DFT results

| Formula | Symmetry | System | Method | Remark | Result | measured |
|---|---|---|---|---|---|---|
| tetragonal CaMgNCl | I-4m2 | - | r²SCAN | doubtful | harmonic average of the effective mass of holes over crystal directions 3.004 m_0 | - |
| Mg4SnSiO8 | P3m1 | +1% uniaxial strain along [0001] | PBEsol | - | effective mass of electrons 0.41 m_0 | - |
| TiRuO3 | R3c | - | LDA | doubtful: the gap is so narrow that the bands may be inverted | harmonic average of the effective mass of holes over crystal directions 0.463 m_0 | - |
| hexagonal barium manganese sulfide (BaMnS3) | P6_3/mmc | FM ordering | PBEsol | - | largest on-site spin moment 2.702 μ_B | - |
| orthorhombic Pt-Ni compound PtNi5 | Cmmm | uniaxial strain ∥ [001]: -1% | MACE-MPA-0 (machine-learned potential) | - | cell volume per atom 11.8 Å^3/atom | - |
| B2 NaF | - | - | LDA | - | calculated electronic band gap 6.08 eV | NaF (Fm-3m): band gap 11.0 eV |
| orthorhombic GaB2P3 | Cmc2_1 | (100) biaxial strain, ε = -1.2% | PBE | doubtful: the gap is so narrow that the bands may be inverted | harmonic average of the effective mass of holes over crystal directions 0.326 m_0 | - |
| rhombohedral gallium sulfide (GaS) | R3m | uniaxial strain ∥ [0001]: +2.4% | PBE+D3(BJ) | - | lattice parameter along the a axis 3.583 angstrom; unit-cell parameter c 23.57 angstrom; calculated density 3.869 g/cm³; mean nearest-neighbour distance 2.341 angstrom; shortest S nearest-neighbour distance 2.341 angstrom; maximum first-shell bond length around sulfur 2.342 angstrom | unstrained GaS (3-layer polytype, R3m): a = 3.601, c = 23.38 Å (powder, X-ray diffraction); unstrained GaS (P63/mmc): density 3.86 g/cm³ (298 K) |